Computed values

formula; space group; case; functional; remark; result; observed
tetragonal CuAgY; I4mm; -; r2SCAN meta-GGA; -; "resistivity times mean free path, ρλ (in the basal plane) 14.23 10⁻¹⁶ Ω m²; resistivity times mean free path, ρλ (along c) 17.63 10⁻¹⁶ Ω m²"; -
tetragonal CuY2Mg; P4mm; cell parameters taken from MgY2Ag; DFT (PBEsol); -; spin polarisation near the Fermi level -6.52 %; -
tetragonal BiSr2LiO; P4/mmm; -; r2SCAN meta-GGA; doubtful: the gap is so narrow that the bands may be inverted; hole mass (harmonic mean over directions) 0.116 m_e; -
cubic AlRh2Nb; Fm-3m; -; HSE06 hybrid DFT; without LO-TO splitting; top optical phonon 278 cm⁻¹; -
monoclinic AgCu2C3N3S3; Cm; -; DFT (PBEsol); -; static permittivity 6; -
tetragonal Cu2Pd; I4/mmm; -; r2SCAN meta-GGA; -; "lattice constant a 2.944 Å; lattice constant c 8.748 Å; density 10.23 g/cm³; mean distance to the nearest neighbour 2.497 Å"; -
chalcopyrite copper aluminum disulfide; -; -; mBEEF; -; computed smallest direct gap 2.524 eV; band gap = 3.5 eV (optical absorption and thermoreflectance)
CaCo2B2N; I4/mmm; -; HSE06 hybrid DFT; doubtful: the cell isn't fully relaxed; "density of states within about 0.4 eV of the Fermi level 0.250 states/eV per atom; spin polarisation near the Fermi level -26.98 %; largest spin moment on one atom 1.937 μB"; -